HSE06@PBE run on ZrO2 [P42/nmc], +1.2% biaxial strain in the (001) plane finished: calculated energy gap = 5.83 eV [experiment: unstrained ZrO2 (tetragonal, P42/nmc): band gap 5.8 eV]
optB88-vdW run on BaSrZr2O6 [P4/mmm] (remark: doubtful: it includes the strain energy of another functional's geometry) finished: energy per atom referenced to the Pmm2 structure = -0.02 meV atom⁻¹
SevenNet-l3i5 (machine-learned potential) run on tetragonal BaH2GeO4 [No. 122] (remark: without LO-TO splitting) finished: highest optical phonon frequency at Γ = 1354 cm⁻¹
DFT-LDA run on MoS2, nanosheet, in-plane uniaxial ε = -0.8%, ⊥ shortest lattice translation (remark: without LO-TO splitting) finished: highest optical phonon frequency at Γ = 478 cm⁻¹
revPBE run on cubic double perovskite Ba2BiTaO6 (remark: doubtful: it includes the strain energy of another functional's geometry) finished: energy per atom referenced to the C2/m structure = 14.01 meV atom⁻¹
PET-OMat-S (machine-learned potential) run on rhombohedral AgCuPdSn [No. 160] (remark: without LO-TO splitting) finished: highest optical phonon frequency at Γ = 181 cm⁻¹
DFT-LDA run on trigonal Ge2Ga2O5 [No. 164] finished: atomic volume = 11.4 A^3/atom
GGA-PBEsol run on monoclinic InVSe4 [No. 14] finished: atomic volume = 21.1 A^3/atom
GGA-PBEsol run on orthorhombic NbW4 [No. 69], uniaxial ε_[010] = -3%, ε⊥ = 0 finished: density of states N(E) averaged over approximately EF ± 0.2 eV = 0.412 states/eV per atom, E_strain = 23.23 meV atom⁻¹, σ (uniaxial, tension positive) = -15.54 GPa
RPBE+SOC run on rhombohedral ordered CdSe0.5Te0.5 [No. 160], biaxial ε∥ = -1.2%, (0001) plane finished: calculated energy gap = 0.00 eV
AM05 run on monoclinic Ni4Al2BiSb [No. 6] finished: ΔEf = -0.18 eV/atom
DFT-LDA run on trigonal InBPAs [No. 156] finished: density of states N(E) averaged over approximately EF ± 0.2 eV = 0.086 states/eV per atom
EAM (force field) run on PtPdNi2 [C2/m], -1% uniaxial strain along [100] finished: atomic volume = 12.8 A^3/atom
GGA-PBEsol run on trigonal Ca2AsBr [No. 156], at the lattice parameters of Cd2AsBr finished: average nearest-neighbor distance = 2.647 Å, average distance from the Ca site to its first coordination shell = 2.696 Å
GGA-PBE run on rhombohedral ordered Na0.5Li0.5Ta0.5Nb0.5O3 [No. 146] finished: direction-averaged hole mass mh (harmonic mean) = 2.411 m_0
r²SCAN run on tetragonal RuCuAl4 [No. 123], +2% (001) biaxial strain, out-of-plane dimension fixed finished: average nearest-neighbor distance = 2.555 Å, shortest Al–neighbor distance in the first coordination shell = 2.550 Å, maximum first-shell bond length around aluminum = 3.082 Å
GGA-PBE run on rhombohedral ordered Ge0.25Si0.75 [No. 146] finished: atomic volume = 21.1 A^3/atom
HSE06@PBE run on α-MgCl2 [No. 166] finished: calculated energy gap = 6.96 eV [experiment: band gap 7.5 eV (estimated from Cl K X-ray emission and absorption spectra)]
MACE-MPA-0 (machine-learned potential) run on cubic Ti3Zn [No. 221] finished: longitudinal acoustic velocity (polycrystalline average) = 5.307 km/s, polycrystalline transverse sound velocity = 2.634 km/s, Debye characteristic temperature from elastic data = 348.1 K
DFT-LDA run on trigonal Ti3W3Al2C4 [No. 164] finished: density of states N(E) averaged over approximately EF ± 0.4 eV = 0.362 states/eV per atom
revPBE run on Cu2ZrBi2 [P-3m1] finished: density of states N(E) averaged over approximately EF ± 0.2 eV = 0.415 states/eV per atom
vdW-DF-cx run on Mn2FeO6, nanosheet (remark: not the ground state) finished: electron work function = 7.26 eV
GFN1-xTB (tight binding) run on tetragonal VSi5C6 [No. 115] finished: minimum optical phonon frequency ω_min at the Γ point (imaginary modes negative) = 121.5 cm⁻¹
GGA-PBEsol run on trigonal In4YSc3N8 [No. 156] finished: me* = 0.19 m_0